DFT results

AsSbSeTe₂ (R3m) by SevenNet-l3i5 (machine-learned potential) (remark: doubtful: it includes the strain energy of another functional's geometry) -> formation energy -0.10 eV/atom
ordered NaTa₀.₅Nb₀.₅O₃ (R3̄) by MACE-MPA-0+D3(BJ) (machine-learned potential) -> elastic constant C11 264.3 GPa, elastic constant C12 84.56 GPa, elastic constant C13 87.12 GPa, elastic constant C33 235.1 GPa, elastic constant C44 -0.18 GPa
ordered Zr₀.₂₅Ti₀.₇₅Si (Cmc2₁) by PBEsol -> volume 15.3 Å³/atom
TiZrS4 (P3m1), -0.75% uniaxial strain along [11-20] by WC (remark: doubtful: the gap is so narrow that the bands may be inverted) -> hole mass (harmonic mean over directions) 0.534 m_e
CuAl2-type Zr₂Ni by r2SCAN -> volume 18.3 Å³/atom; vs experiment: volume 18.32 Å³/atom (diffraction)
zinc-blende HgSe (F-43m), -2.4% biaxial strain in the (111) plane by r2SCAN (remark: without LO-TO splitting) -> highest zone-center phonon frequency 127 cm-1; vs experiment: unstrained HgSe (F-43m): highest zone-centre phonon 133 cm⁻¹ (90 K, Raman scattering)
ordered GeZr₀.₅Ti₀.₅O₃ (I4mm) by MACE-MPA-0 (machine-learned potential) (remark: without LO-TO splitting) -> highest zone-center phonon frequency 845 cm-1
TiSi₂TaC₄ (P3m1), -1.5% uniaxial strain along [0001] by MACE-MPA-0 (machine-learned potential) -> energy relative to the unstrained cell 2.648 meV/atom, uniaxial stress, positive in tension -4.632 GPa
SnSi₂O₆ (C2), +1% uniaxial strain along [100] by PBE -> lattice constant a 9.456 Å, lattice constant b 4.957 Å, lattice constant c 5.746 Å, density 3.340 g/cm³, mean distance to the nearest neighbour 1.669 Å, shortest distance from Si to its first shell of neighbours 1.630 Å
2H-GaSb by PET-OMat-S+D3(BJ) (machine-learned potential) (remark: without LO-TO splitting) -> highest zone-center phonon frequency 221 cm-1; vs experiment: GaSb (F-43m): highest zone-centre phonon 226 cm⁻¹ (by Raman scattering, on a bulk sample)
NaAgO (I4/mmm) by HSE06@PBE -> calculated band gap 2.35 eV
In₅NP₃As (Cm) by PET-OMat-S (machine-learned potential) -> lowest optical phonon at the zone centre (negative if imaginary) 46.39 cm⁻¹
ZrHfO4 (P-4m2), at 3 GPa by LDA (remark: doubtful) -> hole mass (harmonic mean over directions) 1.605 m_e
Ga2AlAs3 (Imm2), -1.6% uniaxial strain along [010] by GFN1-xTB (tight binding) -> energy relative to the unstrained cell 1.539 meV/atom, uniaxial stress, positive in tension -1.360 GPa
Zn₃SeTe₂ (C222) by PET-OMat-S (machine-learned potential) -> formation energy -0.39 eV/atom
AlB₃N₃Sb (Pmm2) by PBE+D3(BJ) -> volume 12.4 Å³/atom
W₂CoNiSi₂ (R3̄m) by WC -> net magnetic moment 0.23 μB/atom
LaLuSc₂O₆ (P3̄m1), -0.5% biaxial strain in the (0001) plane by LAK -> calculated smallest direct gap 3.625 eV
FeBr₃ (P6₃/mcm), on the lattice of FeCl3 by r2SCAN -> net magnetic moment 1.09 μB/atom
CuBaF₃ (Pm3̄m) by SevenNet-0 (machine-learned potential) -> formation energy -2.57 eV/atom
ordered In₀.₇₅Ga₀.₂₅N (C2/m), -1.6% biaxial strain in the (001) plane by PBEsol -> lattice constant a 10.02 Å, lattice constant b 4.509 Å, lattice constant c 9.162 Å, density 8.419 g/cm³, mean distance to the nearest neighbour 2.192 Å, shortest distance from Ga to its first shell of neighbours 2.138 Å
ordered Sc₀.₅Al₀.₅N (P4/mmm) by PET-OMAD-S (machine-learned potential) -> shear modulus (Hill average) 173.7 GPa, Young's modulus (Hill average) 407.2 GPa, elastic constant C11 475.1 GPa, elastic constant C12 45.46 GPa, elastic constant C13 110.7 GPa, elastic constant C33 380.0 GPa
K₂MoCl₃Br₃ (R3m) by LDA (remark: doubtful: it includes the strain energy of another functional's geometry) -> formation energy -1.43 eV/atom
ordered W₀.₅Mo₀.₅Se₁.₅Te₀.₅ (P3m1) by PBE+D3(BJ) -> volume 20.7 Å³/atom